DFT results

When Ag2ZnCl4 (I-4) is calculated with DFT-LDA, the calculated largest gap near EF is 1.856 eV and the calculated occupied-unoccupied gap is 1.856 eV. When sulfur on the selenium site in orthorhombic GeSe (1 out of 16) is calculated with r2SCAN meta-GGA, the calculated largest gap near EF is 1.048 eV and the calculated occupied-unoccupied gap is 1.048 eV. Experimentally, undoped GeSe (orthorhombic, Pnma) has a band gap of 1.16 eV. We ran OFR2 on aluminum on the gallium site (site 2 of 8) in ordered GaP0.625As0.375 (P3m1) (1 out of 24) and found that its calculated largest gap near EF is 1.093 eV and its calculated occupied-unoccupied gap is 1.093 eV. We ran HSE06 hybrid DFT on a neutral indium vacancy (site 2 of 2) in MgIn2GeO6 (R3) (supercell of 40 atoms) and found that its calculated largest gap near EF is 1.982 eV, its calculated occupied-unoccupied gap is 1.168 eV, its total spin moment ms of the cell is 3 μ_B and its largest local magnetic moment (spin contribution) is 0.750 μ_B. We ran r²SCANh on Se substituting for Te (next to 2 Cd and 2 Hg) in Cd3HgTe4 (P-4m2) (25% Se) and found that its calculated largest gap near EF is 1.090 eV and its calculated occupied-unoccupied gap is 1.090 eV. Measurements on Cd0.75Hg0.25Te (alloy, F-43m) find an optical gap of 1.15 eV (film, electrodeposited as x = 0.72, annealed at 300 C with Hg loss, optical absorption). We ran HSE06 hybrid DFT on H4FeO2Br2 (C2/m) (remark: doubtful) and found that its calculated largest gap near EF is 3.341 eV. We ran WC on a two-dimensional crystal of Ge4SSe2Te and found that its calculated largest gap near EF is 0.864 eV and its calculated occupied-unoccupied gap is 0.864 eV. When a neutral cesium vacancy (7-fold site) in Cs2AsTe3 (P21/c) (supercell of 24 atoms) is calculated with GGA-PBEsol, the calculated largest gap near EF is 0.669 eV and the calculated occupied-unoccupied gap is 0.000 eV. We ran optPBE-vdW on Nb substituting for W in a sheet of WO2F2 (25% Nb) (remark: doubtful: the moment doesn't fit the electron count, so bands are partly filled on this k-mesh) and found that its calculated largest gap near EF is 0.437 eV and its calculated occupied-unoccupied gap is 0.000 eV. When lead on the aluminum site (next to 3 As and 1 P) in Ga5Al3P6As2 (Cm) (1 out of 6) is calculated with HSE06 hybrid DFT, the calculated largest gap near EF is 1.085 eV and the calculated occupied-unoccupied gap is 0.000 eV. We ran PBEsol+SOC on phosphorus on the silicon site in stishovite (SiO2) (P42/mnm) (1 out of 8) and found that its calculated largest gap near EF is 2.679 eV and its calculated occupied-unoccupied gap is 0.000 eV. In the lab, undoped SiO2 (P42/mnm) shows an optical gap of 8.75 eV (single crystal, 290 K, optical absorption threshold). We ran vdW-DF2 on K2LiGaAs2 (Cmce) and found that its calculated largest gap near EF is 0.696 eV and its calculated occupied-unoccupied gap is 0.696 eV. When AlBNP (P3m1) is calculated with HSE06 hybrid DFT, the calculated largest gap near EF is 2.120 eV and the calculated occupied-unoccupied gap is 2.120 eV. We ran DD-r²SCANH on Zn2SnGeAs4 (I-4) and found that its calculated largest gap near EF is 0.874 eV and its calculated occupied-unoccupied gap is 0.874 eV. When aluminum on the phosphorus site (site 3 of 4) in β-ZnP2 (P21/c) (1 out of 16) is calculated with DSH+SOC, the calculated largest gap near EF is 0.517 eV and the calculated occupied-unoccupied gap is 0.517 eV. As measured, undoped ZnP2 (black modification (type 2), P21/c) has a band gap of 1.6 eV (single crystal, 2 K, from D exciton series, E perpendicular to c). We ran DD-RSH-CAM on gold on the silver site in rubidium lithium silver bromide (RbLiAg2Br4) (I222) (1 out of 8) and found that its calculated largest gap near EF is 4.204 eV and its calculated occupied-unoccupied gap is 4.204 eV. We ran AM05 on a neutral Cd-on-Zn antisite in Mg2CdZnTe4 (Amm2) (48-atom cell) and found that its calculated largest gap near EF is 1.421 eV and its calculated occupied-unoccupied gap is 1.421 eV. When lead on the copper site in stannite Cu2CdSnSe4 (I-42m) (1 out of 8) is calculated with DFT-LDA, the calculated largest gap near EF is 0.260 eV and the calculated occupied-unoccupied gap is 0.000 eV. Experiment gives undoped Cu2CdSnSe4 (tetragonal, I-42m) a band gap of 0.96 eV. When antimony on the selenium site in beryllium selenide (BeSe) (P4/nmm) (1 out of 16) is calculated with HSE06+D3(BJ) (remark: doubtful: a hybrid seldom loses a moment, so this one has probably kept a false state from its start), the calculated largest gap near EF is 2.618 eV, the calculated occupied-unoccupied gap is 0.000 eV, the total spin moment ms of the cell is 0.000 μ_B and the largest local magnetic moment (spin contribution) is 0.000 μ_B. In the lab, undoped BeSe (F-43m) shows a band gap of 4.0 eV. When Zn substituting for In in In4PAs2Sb (I-42m) (1 in 16) is calculated with r2SCAN meta-GGA, the calculated largest gap near EF is 0.292 eV and the calculated occupied-unoccupied gap is 0.000 eV. When Sc2GeSe4 (R3m) is calculated with revM11, the calculated largest gap near EF is 4.642 eV and the calculated occupied-unoccupied gap is 4.642 eV. We ran LMBJ on KNa2SbCl6 (R3) and found that its calculated largest gap near EF is 4.482 eV and its calculated occupied-unoccupied gap is 4.482 eV. When a two-dimensional crystal of PtSe2Br2 is calculated with DFT-LDA, the calculated largest gap near EF is 0.694 eV and the calculated occupied-unoccupied gap is 0.694 eV. When antimony on the tellurium site in SrLaAgSTe2 (Cmcm) (1 out of 12) is calculated with GGA-PBEsol (remark: doubtful), the calculated largest gap near EF is 0.484 eV.